First-principles data

Task: estimate the Boltzmann transport at a constant relaxation time (r²SCAN's bands fitted to HSE06's, with spin-orbit coupling) result for Mg₄S₆Si in #9.
Answer: doping-optimized n-type power factor at 600 K for a 10 fs scattering time 6.8 μW/(cm K²), best-axis power factor S²σ at optimal electron doping at 600 K for a relaxation time of 10 fs 7.1 μW/(cm K²), (S²σ)_max for hole doping (CRTA, τ = 10 fs, T = 600 K) 23.9 μW/(cm K²), maximum p-type power factor along the best axis at 600 K (τ = 10 fs) 49.6 μW/(cm K²), hole conductivity effective mass at p = 10²¹ cm⁻³ and 600 K 1.66 m_0 and thermoelectric power for 10²¹ holes/cm³ at 600 K assuming a constant relaxation time 111.1 μV/K

Q: What does DFT (PBEsol) give for Co₂CuNi₄ in #166?
A: The enthalpy of formation is 0.01 eV per atom.

Task: estimate the r²SCAN+rVV10 result for InSbTe₃ in #160.
Answer: frequency of the lowest Γ-point optical mode 10 cm⁻¹, highest Γ-point phonon frequency including LO–TO splitting 205 cm⁻¹ and mean wavenumber of the polar vibrational modes 14 cm⁻¹

Task: estimate the HSE06, on the structure from r²SCAN+rVV10, of the electrons alone, at long wavelengths result for PbS in #62.
Answer: birefringence Δn calculated with HSE06 0.376 and HSE06 refractive index 3.319
Measurements on PbS (Fm-3m) find a refractive index of 3.88 (at 413.3 nm).

Q: What does r²SCAN+rVV10 give for Sc4Te5S in C2/m?
A: The D_calc is 5.11 g/cm3, the E_hull (compound itself excluded from the hull) is 108 meV atom⁻¹, the cohesive energy of the solid is 4.71 eV per atom and the total DOS at the Fermi energy is 0.19 per eV per atom.

Task: estimate the r2SCAN meta-GGA result for Ca₅Si₇ in #189.
Answer: spectral bandwidth of optical hyperbolicity 0.00 eV, metric chroma (C*) 6, L* 68, CIELAB a* 0.00, color coordinate b* -6 and smallest eigenvalue of the plasma frequency tensor 1.26 eV

Q: What does r2SCAN meta-GGA give for Ga2SiTe in I-42d?
A: The D_calc is 4.75 g/cm3, the E_hull (compound itself excluded from the hull) is 24 meV atom⁻¹ and the cohesive energy of the solid is 3.35 eV per atom.

Task: estimate the r2SCAN meta-GGA result for ClCuO₂Sr₂ in #166.
Answer: shear modulus μ 21 GPa and elastic modulus (E) 55 GPa

Q: What does r²SCAN with the gap of HSE06, with independent particles give for Ruddlesden-Popper MnO₄Sr₂?
A: The thin-film extinction coefficient (k) at λ = 248 nm is 1.12 and the optical constant n of the film at a wavelength of 248 nm is 2.24.

Task: estimate the HSE06 with independent particles result for Cu2InAlSe2S2 in P1.
Answer: HSE06 high-frequency dielectric constant in the independent-particle approximation 6.17 and optical absorption coefficient at 248 nm (HSE06 bands) 45.91 per μm

Task: estimate the r²SCAN+rVV10 result for CdP₂Sr₂(130) surface in #36.
Answer: ionisation energy 3.43 eV

Task: estimate the Boltzmann equation in r²SCAN result for wurtsalt N₂ZnZr.
Answer: relative coherence contribution to the lattice thermal conductivity at 300 K (BTE, r2SCAN) 3.00 %, r2SCAN Boltzmann-transport lattice thermal conductivity anisotropy (highest/lowest direction) at 300 K 1.11, lowest directional κ_L at 300 K (r2SCAN, phonon BTE) 7.46 W/mK, r2SCAN Boltzmann-equation mean phonon linewidth relative to frequency at 300 K 3.40 % and isotropic average of the lattice thermal conductivity at 300 K at the r2SCAN level 8.02 W/mK

Q: What does r2SCAN meta-GGA give for InNb3O9 in Cc?
A: The volume per atom is 12.3 Å³/atom.

Task: estimate the r2SCAN meta-GGA result for GeO₅Sc₂ in #14.
Answer: volume per atom 11.5 Å³/atom
In experiments on GeO5Sc2 (C2/c), the volume is 12.69 Å³/atom (diffraction).

Q: What does Boltzmann equation in r²SCAN+rVV10, with Hg's mass set to 112.4 give for Cd₄HgTe₅ in #82 (temperature: 300, mass of: Hg, mass: 112.4)?
A: The relative coherence contribution to the lattice thermal conductivity at 300 K (BTE, r2SCAN, one element's mass changed) is 6.30 %, the 4-phonon to total scattering rate ratio τ_4ph⁻¹/τ_tot⁻¹ for heat-carrying modes with one element's mass rescaled (phonon BTE, r2SCAN, 300 K) is 36.5 %, the mean free path above which phonons carry half of the heat at 300 K (Boltzmann transport equation, r²SCAN, altered mass for one element) is 85.6 nm, the r2SCAN phonon thermal conductivity in the a direction at 300 K from Boltzmann transport theory with one element's mass artificially altered is 2.17 W/mK, the b-direction κ_ph at 300 K from the Peierls–Boltzmann equation at the r²SCAN level, with one element assigned a different atomic mass is 2.17 W/mK and the r²SCAN Boltzmann transport lattice thermal conductivity κ_lat along c at 300 K with an artificial mass for one element is 1.94 W/mK.

Q: What does HSE06 hybrid DFT give for CaO₄Sc₂ in #59?
A: The κ_L along the highest-κ_L direction (BTE, HSE06, 300 K) is 7.42 W/mK.